Calculated properties

Formula & Symmetry & Method & Result & experiment \\
\hline
trigonal MgBeMo3O8 & P3m1 & HSE06 & calculated smallest direct band-gap energy Eg,dir 3.15 eV; calculated E_gap with SO coupling 3.14 eV; density 5.62 g/cm^3 & - \\
orthorhombic SnBrF & Pna21 & r2SCAN & calculated smallest direct band-gap energy Eg,dir 3.45 eV & - \\
rhombohedral La2MgGeO6 & R-3 & HSE06 & calculated smallest direct band-gap energy Eg,dir 6.11 eV & - \\
cubic MgZn3S4 & P-43m & HSE06 & calculated smallest direct band-gap energy Eg,dir 3.58 eV & Zn0.75Mg0.25S (alloy, P63mc): band gap 3.95 eV (film, 300 K, optical transmission) \\
hexagonal Ba2YMgSb3 & P63/mmc & HSE06 & calculated smallest direct band-gap energy Eg,dir 0.97 eV & - \\
trigonal BiZn2AlTe2 & P3m1 & HSE06 & calculated smallest direct band-gap energy Eg,dir 1.21 eV & - \\
monoclinic AgZn2AuO4 & C2/m & HSE06 & calculated smallest direct band-gap energy Eg,dir 2.76 eV; density 7.67 g/cm^3; energy above the convex hull of competing phases 63 meV/atom & - \\
triclinic MgCdZn2Si3As6S & P1 & r2SCANh & calculated smallest direct band-gap energy Eg,dir 2.33 eV & - \\
orthorhombic Al2TeSe2 & Cmc21 & optB88-vdW & calculated smallest direct band-gap energy Eg,dir 1.21 eV & - \\
Ca2FePdH6 & P-3m1 & HSE06 & calculated smallest direct band-gap energy Eg,dir 1.99 eV & - \\
LiAlGe2As4 & I-4 & HSE06 & calculated smallest direct band-gap energy Eg,dir 1.49 eV & - \\
gamma′-GaSe & - & HSE06+D3 & calculated smallest direct band-gap energy Eg,dir 1.67 eV; calculated E_gap with SO coupling 1.65 eV; density 5.19 g/cm^3; energy above the convex hull of competing phases 5 meV/atom & GaSe (hexagonal): density 5.03 g/cm³ (300 K); GaSe (mixed γ-ε): smallest direct gap 2.13 eV (single crystal, 1.5 K, at zone centre, mixed γ-ε stacking, exciton series fit); GaSe (phase not stated): band gap 2.0 eV \\
MoO3 & R3m & HSE06 & calculated smallest direct band-gap energy Eg,dir 4.50 eV & MoO3 (orthorhombic alpha-MoO3, Pnma): smallest direct gap 3.2 eV (nanostructure, diffuse reflectance spectroscopy) \\
WSiP3 & P3m1 & HSE06 & calculated smallest direct band-gap energy Eg,dir 0.74 eV & - \\
Sn3O4 & P21/c & HSEsol & calculated smallest direct band-gap energy Eg,dir 2.71 eV; density 6.26 g/cm^3; energy above the convex hull of competing phases 32 meV/atom & - \\
Na2LiSi3 & C2/c & HSE06 & calculated smallest direct band-gap energy Eg,dir 1.34 eV & - \\